Benchmark for K2SrCu(NO2)6 (Fmmm)

Volume. Experiment gives 13.56 Å³/atom (diffraction). Calculations give 13.36 Å³/atom with DFT (r2SCAN) and 13.41 Å³/atom with r2SCAN+U.